{"compound": "ordered Ta0.25Nb0.75P", "space_group": "C2, no. 5", "method": "LDA", "volume [Å^3/atom]": 15.3}
{"compound": "AgF", "space_group": "Pm-3m", "observed": "AgF (Fm-3m): volume 14.89 Å³/atom (diffraction)", "method": "vdW-DF-cx", "volume [Å^3/atom]": 12.9}